Computed values

| Compound | Space group | Functional | Result | experiment |
|---|---|---|---|---|
| 1T-Se2V | - | rVV10 | isotropic shear modulus 23.0 GPa; isotropic Young's modulus 57.2 GPa; isotropic Poisson's ratio 0.243; elastic constant C11 96.3 GPa; elastic constant C12 11.1 GPa; elastic constant C13 21.4 GPa | - |
| rock-salt MgS | Fm-3m | r2SCANh | isotropic shear modulus 58.1 GPa; isotropic Young's modulus 140 GPa; isotropic Poisson's ratio 0.210; elastic constant C11 153 GPa; elastic constant C12 44.6 GPa; elastic constant C13 44.6 GPa | - |
| Ti2CS | P63/mmc | r2SCAN+rVV10 | isotropic shear modulus 144 GPa; isotropic Young's modulus 346 GPa; isotropic Poisson's ratio 0.202; elastic constant C11 358 GPa; elastic constant C12 104 GPa; elastic constant C13 108 GPa | shear modulus = 125 GPa (211 MAX phase), Young's modulus = 316 GPa (polycrystal), Poisson's ratio = 0.16 (ultrasonic pulse-echo sound velocities) |
| inverse spinel Fe2NiO4 | Imma, No. 74 | PBEsol | isotropic shear modulus 59.7 GPa; isotropic Young's modulus 162 GPa; isotropic Poisson's ratio 0.358 | Fe2NiO4 (Fd-3m): Young's modulus = 180 GPa, Poisson's ratio = 0.327 (polycrystal, 298 K); Fe2NiO4 (trevorite, Fd-3m): shear modulus = 71.3 GPa (ultrasonic) |
| W | Im-3m, No. 229 | vdW-DF2 | isotropic shear modulus 131 GPa; isotropic Young's modulus 337 GPa; isotropic Poisson's ratio 0.292; elastic constant C11 453 GPa; elastic constant C12 178 GPa; elastic constant C13 178 GPa | shear modulus = 160.2 GPa (295 K, Voigt-Reuss-Hill average of ultrasonic elastic constants), Young's modulus = 400 GPa (wire), Poisson's ratio = 0.28 (wire), C11 = 501 GPa (bcc), C12 = 198 GPa (cubic, single crystal, 293 K) |
| fcc Ag | - | RPBE | isotropic shear modulus 23.5 GPa; isotropic Young's modulus 63.9 GPa; isotropic Poisson's ratio 0.357; elastic constant C11 91.6 GPa; elastic constant C12 65.8 GPa; elastic constant C13 65.8 GPa | shear modulus = 29 GPa (fcc), Young's modulus = 76 GPa (fcc, annealed), Poisson's ratio = 0.37 (polycrystal, 295 K), C11 = 124 GPa (fcc, 298 K), C12 = 93.67 GPa (fcc, single crystal, 300 K) |
| skutterudite As3Rh | - | SCAN | isotropic shear modulus 84.8 GPa; isotropic Young's modulus 210 GPa; isotropic Poisson's ratio 0.237; elastic constant C11 254 GPa; elastic constant C12 72.3 GPa; elastic constant C13 72.3 GPa | - |
| EuO3Ti | Pm-3m, No. 221 | PBE0 | isotropic shear modulus 122 GPa; isotropic Young's modulus 303 GPa; isotropic Poisson's ratio 0.243; elastic constant C11 361 GPa; elastic constant C12 115 GPa; elastic constant C13 115 GPa | Young's modulus = 280 GPa (from the resonant ultrasound elastic moduli of Li et al.), C11 = 307.2 GPa (cubic perovskite, single crystal, 288 K, resonant ultrasound spectroscopy), C12 = 107.1 GPa (at 288 K, by resonant ultrasound spectroscopy, on a single crystal) |
| B2HfO5 | P2_1/c, No. 14 | optB88-vdW | isotropic shear modulus 141 GPa; isotropic Young's modulus 350 GPa; isotropic Poisson's ratio 0.246; elastic constant C11 400 GPa; elastic constant C12 141 GPa; elastic constant C13 108 GPa | - |
| C15 Laves phase TaV2 | - | optB86b-vdW | isotropic shear modulus 35.1 GPa; isotropic Young's modulus 99.6 GPa; isotropic Poisson's ratio 0.419; elastic constant C11 264 GPa; elastic constant C12 176 GPa; elastic constant C13 176 GPa | shear modulus = 47.8 GPa (10 K, resonant ultrasound spectroscopy), Poisson's ratio = 0.375 (300 K, resonant ultrasound spectroscopy); TaV2 (alloy, Im-3m): Young's modulus = 143.8 GPa (295 K, resonant ultrasound spectroscopy) |
| zinc-blende ZnSe | F-43m | HSE06+D3 | isotropic shear modulus 29.7 GPa; isotropic Young's modulus 78.0 GPa; isotropic Poisson's ratio 0.312; elastic constant C11 92.9 GPa; elastic constant C12 57.1 GPa; elastic constant C13 57.1 GPa | shear modulus = 29 GPa (polycrystal, 298 K), Young's modulus = 67 GPa (zincblende), Poisson's ratio = 0.28 (zinc blende), C11 = 80.96 GPa (cubic, single crystal, 298 K), C12 = 52.4 GPa (zinc blende) |
| inverse spinel Fe2MgO4 | Imma, No. 74 | r2SCAN+U | isotropic shear modulus 83.3 GPa; isotropic Young's modulus 217 GPa; isotropic Poisson's ratio 0.303 | Fe2MgO4 (alloy, Fd-3m): shear modulus = 80.1 GPa (ultrasonics at 300 MPa) |
| B4Mn | P2_1/c, No. 14 | revTPSS | isotropic shear modulus 252 GPa; isotropic Young's modulus 586 GPa; isotropic Poisson's ratio 0.165; elastic constant C11 552 GPa; elastic constant C12 93.2 GPa; elastic constant C13 117 GPa | - |
| AlB2-type B2Mg | P6/mmm, No. 191 | revTPSS | isotropic shear modulus 125 GPa; isotropic Young's modulus 294 GPa; isotropic Poisson's ratio 0.175; elastic constant C11 432 GPa; elastic constant C12 57.6 GPa; elastic constant C13 37.9 GPa | shear modulus = 115.6 GPa (polycrystal, 295 K, resonant ultrasound spectroscopy), Young's modulus = 385 GPa (single crystal, 60 mN load, inclusion grains in sintered sample, nanoindentation), Poisson's ratio = 0.183 (ceramic, resonant ultrasound spectroscopy) |
| rhombohedral Sb | R-3m | SCAN | isotropic shear modulus 31.4 GPa; isotropic Young's modulus 78.2 GPa; isotropic Poisson's ratio 0.246; elastic constant C11 114 GPa; elastic constant C12 25.4 GPa; elastic constant C13 36.3 GPa | shear modulus = 20.7 GPa (A7), Young's modulus = 75.8 GPa, Poisson's ratio = 0.33 (293 K), C11 = 99.4 GPa (single crystal, 298 K), C12 = 34.5 GPa (single crystal, 295 K), C13 = 29.2 GPa (single crystal, 295 K) |
| ClNaO3 | P2_13, No. 198 | BEEF-vdW | isotropic shear modulus 13.8 GPa; isotropic Young's modulus 35.2 GPa; isotropic Poisson's ratio 0.278; elastic constant C11 48.4 GPa; elastic constant C12 15.4 GPa; elastic constant C13 15.4 GPa | shear modulus = 13.8 GPa (cubic, 298 K, Hill average of single-crystal constants, ultrasonic pulse), Poisson's ratio = 0.271 (cubic, 298 K, Hill average of single-crystal constants, ultrasonic pulse), C11 = 49.9 GPa (single crystal, 293 K, ultrasonic), C12 = 14.1 GPa (single crystal, 293 K, ultrasonic) |